DFT results

BEEF-vdW gives Cr₅B₃ (space group I4/mcm, No. 140) a net spin moment of 0.0 μB per atom.

revPBE+D3 predicts that CoP (space group Pnma) has a net spin moment of 0.0 μB per atom.

RPA predicts that TaCl4 (space group C2/m) (on the r2SCAN+rVV10 structure) has a crystal cohesive energy of 4.00 eV atom⁻¹.

In experiments on Cs2ZnGe3Se8 (P212121), the volume is 30.14 Å³/atom (293 K, diffraction). LAK gives Cs2ZnGe3Se8 (space group P212121) a V/N of 32 Å³/atom.

When ZnHo2BaO5 (Pnma) is measured, the static permittivity is 17.2 (ceramic, at 9.8 GHz). DFT (PBEsol) predicts that ZnHo₂BaO₅ (space group Pnma, No. 62) has a static dielectric constant κ of 20.

In the lab, GaBr3 (P21/c) shows a volume of 32.76 Å³/atom (diffraction). HSE06 hybrid DFT predicts that gallium tribromide (GaBr₃) (space group P2₁/c, No. 14) has a V/N of 43 Å³/atom.

HSE06+D3 gives CdTm₂S₄ (space group Fd3̄m, No. 227) a V/N of 24 Å³/atom.

As measured, Cd3P2 (P42/nmc) has a band gap of 0.5 eV (bulk). r²SCAN+D4 gives alpha-Cd3P2 (space group P42/nmc) a theoretical E_g (direct) of 0.41 eV.

Experiment gives GaP (F-43m) a bulk modulus of 88 GPa (293 K). optB86b-vdW gives zinc-blende GaP (space group F-43m) a K_0 of 80 GPa.

When CuBaTeF (P4/nmm) is measured, the band gap is 2.3 eV (298 K, bulk sample). HISS gives CuBaTeF (space group P4/nmm, No. 129) (single point on the r2SCAN geometry) a theoretical band gap of 2.3 eV.

vdW-DF3-opt2 gives inverse Heusler GaCoFe₂ an a-axis lattice constant of 5.677 Å.

Experimentally, CeB6 (Pm-3m) has a C44 of 78 GPa (experiment of Nakamura et al. 1994). BLYP predicts that cerium hexaboride (CeB₆) (space group Pm3̄m, No. 221) has a C33 of 451 GPa, a C44 of 76.8 GPa and a C66 of 76.8 GPa.

As measured, Mn4Be3Si3O12S (P-43n) has a bulk modulus of 111 GPa (helvite, single crystal, single-crystal compression). optB88-vdW gives helvite (Mn₄Be₃Si₃O₁₂S) a K_0 of 116 GPa.

Experiment gives CdDyCsSe3 (Cmcm) a band gap of 2.57 eV (single crystal, (010) face). HSEsol gives CdDyCsSe₃ (space group Cmcm, No. 63) (remark: 4f levels left out) a theoretical band gap of 3.0 eV.

Experiment gives LaBr3 (P63/m) a volume of 30.98 Å³/atom (diffraction). r²SCAN0 predicts that hexagonal lanthanum bromide has a V/N of 32 Å³/atom.

HSE06+D3 predicts that MnCu₆La₄S₁₀ (space group P1̄, No. 2) (remark: D3 may have made this false) has a ΔH_f of -1.5 eV atom⁻¹.